Q: What does r²SCAN+D3 give for hexagonal close-packed lutecium?
A: The spin moment at the Lu site is 0.32 μB.

Q: What does revPBE+D3 give for LuCo₃ (R3̄m, rhombohedral)?
A: The spin moment at the Lu site is 0.16 μB and the spin moment at the Co site is 1.51 μB.

Task: estimate the rev-vdW-DF2 result for C15 LuFe₂ (Fd3̄m, cubic).
Answer: spin moment at the Lu site 0.23 μB and spin moment at the Fe site 1.70 μB
Experiment gives it an ordered moment of 1.67 μB (for Fe, polarized neutron scattering).